Computed values

According to rigid-ion Morse (force field), BaSrTi2O6 (space group Fm-3m) (+1.5% biaxial strain in the (110) plane, other dimensions held) has an energy relative to the unstrained cell of 6.758 meV/atom and a mean in-plane stress, positive in tension of 5.589 GPa.
According to DFT-PBEsol, Cs2SnBr3I3 (space group R3m) (+2% biaxial strain in the (11-20) plane) has an energy relative to the unstrained cell of 1.827 meV/atom and a mean in-plane stress, positive in tension of 0.374 GPa.
According to HSE06@PBE, YAlO$_{3}$ (space group Imma, orthorhombic) (+1.5% strain along [001], no Poisson relaxation) has a calculated smallest direct gap of 6.188 eV.
At the PET-OMat-S (machine-learned potential) level, a sheet of Ge2SSe (+2% biaxial strain in its plane) (remark: doubtful: it relaxed to a cell whose proportions differ from the given one's by over 8%) shows an energy relative to the unstrained cell of 4.452 meV/atom and a mean in-plane stress, positive in tension of 0.790 N/m.
At the DFT-PBE level, RuGe (space group P6$_{3}$/mmc, hexagonal) shows a volume of 19 Å³ per atom.
According to DFT-PBEsol, MnFeNi6 (space group P4/mmm) has a lattice constant a of 3.505 Å, a lattice constant c of 7.016 Å, a density of 8.917 g/cm³ and a mean distance to the nearest neighbour of 2.466 Å.
At the DFT-PBE level, Hf$_{2}$ZrSiO$_{8}$ (space group Cm, monoclinic) (at p = 5 GPa) (remark: doubtful) shows an electron effective mass of 2.99 electron masses.
At the DFT (LDA) level, Ce (space group P63/mmc) shows a density of states within about 0.4 eV of the Fermi level of 2.688 states/eV per atom and an energy relative to the fcc structure of 70.16 meV/atom.
At the DFT (LDA) level, TiGaO3 (space group R3c) shows a volume of 10 Å³ per atom.
According to DFT-PBEsol, PtPdMn$_{2}$ (space group C2/m, monoclinic) (remark: not the ground state; doubtful) has a density of states within about 0.2 eV of the Fermi level of 0.885 states/eV per atom and a spin polarisation near the Fermi level of -15.76 %.
According to MACE-MPA-0 (machine-learned potential), Fe$_{2}$Co$_{6}$NiSi$_{3}$ (space group I4/mmm, tetragonal) has a bulk modulus of 233 GPa.
As measured, Cu (Fm-3m) has a shear modulus of 46 GPa (99.90% pure), a Young's modulus of 117 GPa (fcc), a C11 of 168 GPa (single crystal, 300 K) and a C12 of 121.6 GPa (fcc, 300 K, resonant ultrasound spectroscopy). At the DFT-r2SCAN level, Cu shows a density of states within about 0.2 eV of the Fermi level of 0.283 states/eV per atom, a mean Fermi velocity of 11.51 10⁵ m/s, a shear modulus (Hill average) of 56.88 GPa, a Young's modulus (Hill average) of 152.7 GPa, an elastic constant C11 of 199.5 GPa and an elastic constant C12 of 142.3 GPa.
As measured, Sn4SSe3 (alloy, Pnma) has a band gap of 0.94 eV (300 K). At the r2SCAN+rVV10 level, Sn$_{4}$SSe$_{3}$ (space group Pm, monoclinic) shows a calculated smallest direct gap of 1.171 eV.
Experiment gives PbZrO3 (Amm2) a = 4.134, b = 5.89, c = 5.897 Å (diffraction, on the paper's own axes). Experiment gives unstrained PbZrO3 (Pbam) a density of 8.3 g/cm³. At the DFT-PBE level, PbZrO$_{3}$ (space group Amm2, orthorhombic) (biaxial ε$_{∥}$ = -2.4%, (001) plane) shows a lattice constant a of 4.063 Å, a lattice constant b of 5.782 Å, a lattice constant c of 6.223 Å, a density of 7.869 g/cm³, a mean distance to the nearest neighbour of 2.096 Å and a shortest distance from Zr to its first shell of neighbours of 2.011 Å.
According to revPBE, In2AlGaO6 (space group R3) (remark: doubtful: it includes the strain energy of another functional's geometry) has a formation energy of -1.8 eV per atom.
Experiment gives Si (Fd-3m) a Poisson's ratio of 0.279, a microindentation hardness of 1150 kgf/mm², a longitudinal speed of sound of 8430 m/s, or 8.43 km/s, a transverse speed of sound of 5.41 km/s and a Debye temperature of 645 K (diamond, 300 K). At the DFT-r2SCAN level, Si shows a Poisson's ratio (Hill average) of 0.214, a Vickers hardness (empirical estimate) of 10.30 GPa, a longitudinal speed of sound in a polycrystal of 9.015 km/s, a transverse speed of sound in a polycrystal of 5.439 km/s and an elastic Debye temperature of 657.1 K.
According to MACE-MPA-0 (machine-learned potential), Ba4Zr3TiO12 (space group P4/mmm) has a formation energy of -3.3 eV per atom.
According to SCAN, RhNiCu (space group I4mm, tetragonal) has a density of states within about 0.2 eV of the Fermi level of 0.866 states/eV per atom, a mean Fermi velocity of 3.782 10⁵ m/s, a spin polarisation near the Fermi level of -53.25 % and a largest spin moment on one atom of 0.872 μB.
According to DFT-PBEsol, a two-dimensional crystal of RuNiCl$_{6}$ (strained +1% along both in-plane axes) has an electron affinity of 5.9 eV.
At the PBE+D3(BJ) level, CaBi2SnO6 (space group R-3) (-0.75% biaxial strain in the (0001) plane) shows an electron effective mass of 0.52 electron masses.
According to DFT-PBEsol, a two-dimensional crystal of ZrCl$_{2}$ has an ionization energy of 4.5 eV.
At the DFT-PBE level, Li$_{3}$AuBr$_{4}$ (space group I4/mmm, tetragonal) shows a density of states within about 0.2 eV of the Fermi level of 0.089 states/eV per atom.
According to MACE-MPA-0 (machine-learned potential), Fe$_{6}$PtPd$_{5}$ (space group P4/mmm, tetragonal) has an elastic constant C44 of 97.39 GPa.
At the DFT-PBEsol level, K$_{2}$AgFeF$_{6}$ (space group Fm$\bar{3}$m, cubic) shows a density of 3.763 g/cm³, a mean distance to the nearest neighbour of 2.204 Å, a lattice constant a of 8.565 Å and a mean distance from the Fe site to its 6 nearest neighbours of 1.948 Å.